First-principles data

PBEsol run on SrNb2Se6 (space group C2/m) finished: formation energy per atom = -0.82 eV atom⁻¹
revTPSS run on ordered Ba0.5Sr0.25Ca0.25S (space group P2/m, No. 10) (remark: doubtful: it includes the strain energy of another functional's geometry) finished: formation energy per atom = -2.21 eV atom⁻¹
WC run on ScAg2In (space group Fm-3m) (remark: doubtful: it includes the strain energy of another functional's geometry) finished: formation energy per atom = -0.36 eV atom⁻¹
PET-OMAD-S (machine-learned potential) run on Sr3Li2Mg2P4 (space group P-3m1, No. 164) finished: formation energy per atom = -0.99 eV atom⁻¹
LDA run on Ti2MoC2Si (space group P-6m2) finished: formation energy per atom = -0.72 eV atom⁻¹
PBEsol run on WPt2Cu (space group Pmmm, No. 47) finished: formation energy per atom = -0.21 eV atom⁻¹
rVV10 run on Y4PNS2 (space group P2/m) (remark: doubtful: it includes the strain energy of another functional's geometry) finished: formation energy per atom = -1.92 eV atom⁻¹
r2SCAN+SOC run on ordered PbSe0.5Te0.5 (space group C2/m, No. 12) (remark: doubtful: it includes the strain energy of another functional's geometry) finished: formation energy per atom = -0.53 eV atom⁻¹
PBEsol run on Hf2ZrAlC4 (space group Pmmm, No. 47) finished: formation energy per atom = -0.50 eV atom⁻¹
MS1 run on NaLiMgS2 (space group P3m1, No. 156) finished: formation energy per atom = -1.45 eV atom⁻¹
r2SCAN+rVV10 run on GeBi2Te4 (space group R3m, No. 160) finished: formation energy per atom = -0.18 eV atom⁻¹ [lab value: GeBi2Te4 (alloy, R-3m): formation enthalpy = -114 kJ/mol (quantitative DTA)]
MACE-MPA-0 (machine-learned potential) run on CuHg2InTe4 (space group Cm) finished: formation energy per atom = -0.23 eV atom⁻¹